optB88-vdW gives NaLiO (No. 194) a volume of 10.8 Å³ per atom.
DFT-PBE gives Hf2Fe4InAs (No. 166) a volume of 14.3 Å³ per atom.
DFT-r2SCAN predicts that Ir2Pt2GeSi3 (Pm) (+2% biaxial strain in the (001) plane) has a volume of 15.4 Å³ per atom.
SevenNet-l3i5 (machine-learned potential) gives CoNi4Si10 (No. 166) a volume of 13.2 Å³ per atom.
MACE-MPA-0 (machine-learned potential) predicts that Nb8Al2C3N3 (No. 164) (ε_[0001] = +0.75%, uniaxial) has a volume of 12.9 Å³ per atom.
DFT (LDA) predicts that trigonal tellurium (No. 152) has a volume of 31.0 Å³ per atom. Measurements on it find a volume of 33.94 Å³/atom (diffraction).
SevenNet-0 (machine-learned potential) gives Zn3SeTe2 (No. 119) a volume of 27.5 Å³ per atom.
DFT-PBE gives SbNbTe5 (No. 6) a volume of 53.0 Å³ per atom.
DFT (LDA) gives BST 50/50 (No. 25) a volume of 11.9 Å³ per atom.
DFT-PBE predicts that Ga4N2PAs (No. 156) (ε_[0001] = +2.25%, uniaxial) has a volume of 16.9 Å³ per atom.
Tersoff (force field) predicts that Ge4Si (No. 74) (under biaxial strain of -2% in the (010) plane) has a volume of 21.4 Å³ per atom.
SevenNet-l3i5 (machine-learned potential) gives α-aluminium oxide (No. 167) a volume of 8.8 Å³ per atom. When it is measured, the volume is 8.47 Å³/atom (diffraction).
DFT-PBEsol gives wurtzite aluminium nitride (No. 186) (ε_[11-20] = +2%, uniaxial) a volume of 10.6 Å³ per atom. Measurements on unstrained AlN (P63mc) find a volume of 10.43 Å³/atom (diffraction).
GFN1-xTB (tight binding) predicts that CoNiSi4 (No. 123) has a volume of 14.2 Å³ per atom.
PET-OMat-S (machine-learned potential) predicts that InCrO3 (No. 161) has a volume of 11.5 Å³ per atom.
PET-MAD-S 1.6 (machine-learned potential) predicts that W2Ta2Ge3Si5 (Pm) has a volume of 14.5 Å³ per atom.